Cu2MgSiS4 (space group Pc) / HSE / computed electronic band gap 3.2 eV; vs measured: Cu2MgSiS4 (orthorhombic, Pmn21): band gap 3.2 eV
MgAg2SiS4 (space group I-42m) / LDA / computed electronic band gap 1.4 eV
Li3Cl2At (space group Imm2), -2.4% biaxial strain in the (001) plane / HSE / computed electronic band gap 4.0 eV
YTiCu2 (space group P4/mmm) / GGA-PBEsol / computed electronic band gap 0.0 eV
kesterite Ag2ZnSnTe4, +2.25% (001) biaxial strain / GW (G0W0 from HSE06) / computed electronic band gap 0.9 eV
GaAl2N3 (space group P63mc), +1% (0001) biaxial strain / HSE / computed electronic band gap 4.5 eV; vs measured: GaAl2N3 (alloy, P63mc): band gap 4.87 eV (film, optical transmittance and reflectance)
HfPdCuIn (space group F-43m), +3% (110) biaxial strain / LDA (VWN) / computed electronic band gap 0.0 eV
FrKF2 (space group R-3m) / HSE / computed electronic band gap 6.9 eV
ZnSiPSb (space group Cc) / GGA-PBEsol / computed electronic band gap 0.8 eV
PtTe3 (space group P4/mmm) / GGA-PBEsol / computed electronic band gap 0.0 eV
RbSe (space group Immm) / GGA-PBEsol / computed electronic band gap 1.1 eV
TiAl3-type Pd3In (space group I4/mmm), pressure: 7.5 GPa / WC / computed electronic band gap 0.0 eV
BaYZn4 (space group Immm) / r2SCAN+SOC / computed electronic band gap 0.0 eV
ScAs3Se4Te2 (space group Cm), fixed ScSb3Se4Te2 cell / HSEsol+SOC / computed electronic band gap 0.8 eV
tungstenite (tungsten(IV) sulfide) (space group P63/mmc) / SOGGA11 / computed electronic band gap 1.3 eV; vs measured: band gap 1.4 eV (layered van der Waals crystal, 300 K, ionic liquid-gated ambipolar transistor transfer curves)
HfPdAuIn (space group Imm2) / HSE / computed electronic band gap 0.0 eV